Simulation summary

compound	symmetry	case	functional	remark	result	expt.
Ba3Ti2Te6	I4/mmm	-	PBEsol+SOC	-	magnetic moment 0.1 μB/atom	-
SnCu2BeTe4	#82	-2.4% uniaxial strain along [100]	SCAN+rVV10	-	energy relative to the unstrained cell 2.207 meV/atom; uniaxial stress, positive in tension -0.993 GPa	-
ordered In0.25Ga0.25Al0.5N	#111	at 5 GPa	N12	-	volume 11 Å³/atom	-
PtPbO4	#109	on the lattice of SnPtO4	PBEsol	without LO-TO splitting	highest zone-center phonon 806 cm-1	-
ZrAl3	#123	-	PET-OMAD-S (machine-learned potential)	-	volume 18 Å³/atom	ZrAl3 (I4/mmm): volume = 17.28 Å³/atom (diffraction)
frankdicksonite (BaF2)	-	started as fluorite	TASK	-	calculated band gap 9.8 eV	band gap = 10.6 eV
GaMg5	#155	-	LDA (VWN)	-	density of states within about 0.2 eV of the Fermi level 0.416 states/eV per atom	-
AlPSe3	C2/m	-	AFQMC	-	cohesive energy 3.447 eV/atom	-
Ru4CrV3	#229	-	PBEsol	-	volume 13 Å³/atom	-
TaNb5C3N3	#156	-	HSE06	-	volume 11 Å³/atom	-
Sn3ZrS7Se	#156	-	r2SCAN+rVV10	-	electron effective mass 0.57 m_e	-
SrMg2Pb2	I4/mmm	-	HISS	doubtful	density of states within about 0.2 eV of the Fermi level 0.372 states/eV per atom	-